Calculated properties

Compound & Space group & System & measured & Theory & V/N [Å³/atom] \\
\hline
Nb3Rh & Pm-3n & - & volume 16.73 Å³/atom (diffraction) & PBEsol & 16.6 \\
Ag4SeTe & Pc & at 1 GPa & - & PBEsol & 20.4 \\